Ga4N3P (P3m1), Mg substituting for Ga (site 2 of 4), 1 in 16
functional: PBEsol
mean density of states in a window of roughly ±0.4 eV centred on EF: 0.056 states/eV per atom

Hf5ZrAlGaN2 (Cm)
functional: PBEsol
average distance d_avg from Al to the 8 nearest atoms: 2.852 angstrom
average distance d_avg from Ga to the 8 nearest atoms: 2.821 angstrom

orthorhombic Ba2OI2 (Ibam)
functional: MACE-MPA-0 (machine-learned potential)
compression modulus: 23 GPa

trigonal Ge5Si2C (11-20) surface (P3m1), 9.4 Å thick film
functional: LDA
average nearest-neighbor distance: 2.195 angstrom
slab thickness between the outermost nuclei: 8.506 angstrom
closest atom–atom distance: 1.774 angstrom

tetragonal ThOSe (P4/nmm), S_Se defect, 1/8 substitution
functional: MACE-MPA-0 (machine-learned potential)
energy of substitution: -0.27 eV

SiC (R-3m), P substituting for Si, 1 in 14
functional: PBE
energy of substitution: 0.84 eV

rhombohedral HfSiC2 (R3m), Y_Hf defect, (0001) biaxial strain ε∥ = +2.25% (ordered-cell indexing), 1 of 7 sublattice sites
functional: r²SCAN
remark: doubtful
calculated maximum bandgap in the neighbourhood of the Fermi energy: 0.715 eV

orthorhombic Ta3CN2 (010) surface (Amm2), 9.0 Å thick film
functional: PET-MAD-S 1.6 (machine-learned potential)
surface energy per unit area: 3.49 J/m2

Cu (111) surface, 12.6 Å thick film
functional: r2SCAN+D3(BJ)
mean density of states in a window of roughly ±0.2 eV centred on EF: 0.306 states/eV per atom

tetragonal YInV2O8 (I-4)
functional: PBEsol
calculated maximum bandgap in the neighbourhood of the Fermi energy: 1.993 eV
calculated energy separation between the highest filled and lowest empty states: 1.993 eV

L12 HfAl3 (111) surface, 7.0 Å thick film
functional: PBEsol
surface energy per unit area: 1.29 J/m2

BiSb3Se2Te4, ultrathin sheet
functional: PBEsol
ionization potential (IP): 5.19 eV

cubic Cu4OSe (110) surface (P-43m), 6.6 Å thick film
functional: MACE-MPA-0 (machine-learned potential)
surface energy per unit area: 0.37 J/m2

rhombohedral BiI3 (R-3), sheet, 1 layer
functional: PBE0@PBE
calculated lowest direct bandgap: 4.204 eV
experimental value: bulk BiI3 (R-3): smallest direct gap = 1.96 eV (single crystal, spectroscopic ellipsometry)

LaNi2Si2, slab cut parallel to the (100) plane, approximately 8 Å thick, indexed in the ordered unit cell, with Y on the outermost La sites
functional: PBEsol
E_vac − EF: 4.32 eV

orthorhombic ordered Ta0.5Nb0.5As0.5P0.5 (010) surface (Imm2), 3.4 Å thick film
functional: MACE-MPA-0 (machine-learned potential)
surface energy per unit area: 1.79 J/m2